Computed values

When PbSSeSn (No. 25) is calculated with DFT (LDA) (remark: doubtful), the volume is 25 Å³/atom. We ran SevenNet-0 (machine-learned potential) on KLuTe₂ (No. 140) and found that its volume is 37 Å³/atom. In experiments on Ti (P63/mmc), the volume is 17.66 Å³/atom (diffraction). We ran DFT-PBE on α-Ti and found that its volume is 17 Å³/atom. Measurements on CTa (Fm-3m) at ambient pressure find a volume of 11.04 Å³/atom (diffraction). We ran DFT-PBEsol on rock salt CTa (P = 7.5 GPa) and found that its volume is 11 Å³/atom. When ordered In₀.₅Ga₀.₅N (No. 8) (uniaxial strain ε = -1.5% along [001]) is calculated with GFN1-xTB (tight binding), the volume is 15 Å³/atom. We ran DFT (r2SCAN) on MoP₂ (No. 36) and found that its volume is 15 Å³/atom. When Hg₂O₅PbZn₂ (No. 12) is calculated with DFT-PBE, the volume is 14 Å³/atom. We ran DFT-PBE on GaIn₂N₄Sc (No. 65) (ε_biax = +2.4% in the (001) plane) and found that its volume is 12 Å³/atom. When Ni3Sn2Sb2 (C2/m) (+1.5% uniaxial strain along [001]) is calculated with MACE-MPA-0 (machine-learned potential), the volume is 19 Å³/atom. We ran DFT-PBEsol on FeMnNi₂ (No. 119) (ε_biax = +1.2% in the (001) plane) (remark: not the ground state) and found that its volume is 11 Å³/atom. We ran MACE-MPA-0 (machine-learned potential) on Cd₅OSe₄ (No. 139) and found that its volume is 22 Å³/atom. Experimentally, Pd2Si (P-62m) has a volume of 13.94 Å³/atom (diffraction). We ran DFT-PBEsol on Pd2Si (P63/mmc) and found that its volume is 14 Å³/atom. We ran PBE+D3(BJ) on Se₄TaZr (No. 10) and found that its volume is 22 Å³/atom. Measurements on NaNbO2 (P63/mmc) find a volume of 11.01 Å³/atom (diffraction). We ran DFT-PBE on NaNbO₂ (No. 164) and found that its volume is 12 Å³/atom. We ran DFT (LDA) on B₅InN₃P₃ (No. 38) and found that its volume is 13 Å³/atom. In the lab, unstrained MnO (Fm-3m) shows a volume of 10.97 Å³/atom (diffraction). When MnO (I-4m2) (+1.5% biaxial strain in the (001) plane) is calculated with SevenNet-0 (machine-learned potential) (remark: doubtful: it relaxed to a cell whose proportions differ from the given one's by over 8%), the volume is 14 Å³/atom.